Within PET-OMat-S (machine-learned potential), GaAl$_{5}$N$_{3}$As$_{3}$ (P3m1) is found to have a C44 of 37.07 GPa, a VRH Poisson's ratio of 0.320, a v$_{L}$ (polycrystal) of 5.958 km s⁻¹, an isotropic aggregate V$_{S}$ of 3.069 km s⁻¹ and an elastic Debye temperature θ$_{D}$ of 403.9 K.
PdPtIn$_{2}$ (Fm-3m) (same cell size and shape as PdNiIn$_{2}$) was studied in LDA, where its average DOS within approximately ±0.2 eV of the Fermi level equals 0.306 states/eV per atom and its ⟨v$_{F}$⟩ equals 11.13 10⁵ m/s.
Within WC, CoIn2Cu (P4/mmm) (remark: not the ground state) is found to have a magnetization M of 0.18 μB per atom.
ordered Mg$_{0.2}$Hg$_{0.8}$S$_{0.8}$Se$_{0.2}$ (R3m) (-1.6% equibiaxial strain in (0001)) was studied in HSE, where its volume per atom equals 25.5 Å3/atom.
orthorhombic hafnium niobium tungsten carbide HfNbW2C4 (Cmmm, no. 65) was studied in PET-MAD-S 1.6 (machine-learned potential), where its arithmetic mean of the Voigt and Reuss shear moduli equals 148.2 GPa, its Young's modulus (Voigt–Reuss–Hill average) equals 379.4 GPa, its VRH Poisson's ratio equals 0.280, its v$_{L}$ (polycrystal) equals 6.105 km s⁻¹, its isotropic aggregate V$_{S}$ equals 3.374 km s⁻¹ and its elastic Debye temperature θ$_{D}$ equals 503.9 K.
BeCd$_{2}$Hg$_{2}$Se$_{5}$ (I-4m2) was studied in r²SCAN+SOC, where its formation energy per atom equals -0.55 eV per atom.
Within GGA-PBEsol, HfZrNiS$_{4}$ (Cm) (-1% equibiaxial strain in (001)) is found to have an energy relative to the unstrained structure of 2.140 meV/atom and an avg. in-plane stress (+ = tension) of -1.878 GPa.
Within r²SCAN+D4, CdAl$_{4}$O$_{7}$ (C2/c) is found to have an average ε$_{∞}$ of 2.861 and a zero-frequency electronic refractive index (directional average) of 1.692.
Within PBEsol+DMFT, Ta2CrIr (P4/mmm) (-3.6% biaxial strain in the (001) plane) is found to have a computed band gap of 0.00 eV.
Ti$_{2}$SiO (R3m) was studied in r²SCAN, where its average DOS within approximately ±0.2 eV of the Fermi level equals 0.635 states/eV per atom and its ⟨v$_{F}$⟩ equals 2.530 10⁵ m/s.
Within PET-OMAD-S (machine-learned potential), In2HfZn3 (P4/mmm) is found to have a formation energy per atom of 0.01 eV per atom.
Within HSE, Pb2CoZnO2Se2 (P3m1) (remark: not the ground state) is found to have a softest optical mode frequency at q = 0 (negative if unstable) of 30.80 1/cm.
Within PET-OMat-S (machine-learned potential), Cs3Bi2Br9 (P-3m1) is found to have a volume per atom of 42.3 Å3/atom. In the lab, Cs3Bi2Br9 (P-3m1) shows a volume of 38.79 Å³/atom (diffraction).
Ca$_{2}$MgS$_{3}$ (P-3m1) was studied in M08-HX, where its computed band gap equals 5.69 eV.
Within r²SCAN, trigonal Cu-Ce-Bi compound Cu3CeBi2 (P-3m1, no. 164) is found to have a magnetization M of 0.18 μB per atom.
Sc$_{2}$C (discandium carbide) (P-3m1) (+1% equibiaxial strain in (0001)) was studied in r²SCAN, where its average DOS within approximately ±0.2 eV of the Fermi level equals 0.811 states/eV per atom, its ⟨v$_{F}$⟩ equals 2.174 10⁵ m/s, its energy relative to the unstrained structure equals 2.850 meV/atom and its avg. in-plane stress (+ = tension) equals 2.441 GPa.
Sc$_{3}$Te$_{2}$Se (P-3m1) was studied in optB88-vdW (remark: without LO-TO splitting), where its highest-frequency Γ mode without LO–TO splitting equals 232 1/cm.
Within GGA-PBEsol, AlNbO$_{4}$ (aluminum niobate) (P2/c) is found to have a bulk modulus K of 209 GPa.
HfSnS2Te2 (P3m1) (+1% uniaxial strain along [11-20]) was studied in rVV10, where its average DOS within approximately ±0.2 eV of the Fermi level equals 0.298 states/eV per atom, its energy relative to the unstrained structure equals 0.405 meV/atom and its uniaxial stress (tension positive) equals 0.473 GPa.
Within GGA-PBEsol, FrAlTe$_{2}$ (P6$_{3}$/mmc) is found to have a formation energy per atom of -0.60 eV per atom.
ScAl$_{2}$N$_{3}$ (I-4m2) (+1% axial strain in the [001] direction) was studied in SevenNet-0 (machine-learned potential), where its energy relative to the unstrained structure equals 0.418 meV/atom and its uniaxial stress (tension positive) equals 1.160 GPa.
Within vdW-DF, TiRhP (F-43m) (remark: without LO-TO splitting) is found to have a highest-frequency Γ mode without LO–TO splitting of 267 1/cm.
Within GFN1-xTB (tight binding), β-silicon carbide (+1% equibiaxial strain in (110)) is found to have an energy relative to the unstrained structure of 3.216 meV/atom and an avg. in-plane stress (+ = tension) of 4.511 GPa.
Within r²SCANh, ordered AuInS$_{1.5}$Se$_{0.5}$ (C2) is found to have a computed band gap of 2.33 eV.
GaAlS$_{2}$Se (Cm) (+2.4% axial strain in the [010] direction) was studied in LDA, where its volume per atom equals 21.9 Å3/atom.
Within MVS, MgRuPb$_{2}$O$_{6}$ (C2/m) is found to have a magnetization M of 0.20 μB per atom.
Li$_{2}$TlPO$_{4}$ (I-42m) was studied in HSE, where its computed lowest direct bandgap equals 4.585 eV.
B$_{3}$N$_{2}$As (I-4m2) (-1.2% axial strain in the [001] direction) was studied in PET-OMAD-S (machine-learned potential), where its energy relative to the unstrained structure equals 1.708 meV/atom and its uniaxial stress (tension positive) equals -5.311 GPa.
beta-cristobalite silica (I-42d) was studied in HSE06+BSE, where its binding energy of the lowest Q = 0 exciton equals 1.381 eV and its n(589 nm) with excitonic effects equals 1.550. Experimentally, SiO2 (quartz, P3121) has a refractive index of 1.553 (at 589.3 nm, 293 K). Experimentally, SiO2 (α-quartz, P3121) has an exciton binding energy of 0.6 eV (single crystal, approximate, absorption edge minus first exciton peak).
Within HSE, EuPo (europium polonide) (Fm-3m) is found to have a volume per atom of 39.1 Å3/atom. Experiment gives it a volume of 37.93 Å³/atom (diffraction).
Within GGA-PBEsol, ZrPt$_{2}$Ga (P6$_{3}$/mmc) is found to have a formation energy per atom of -1.02 eV per atom.
Within r²SCAN, NiAgIn$_{4}$ (P4/mmm) (at 1.5 GPa) is found to have a computed band gap of 0.00 eV.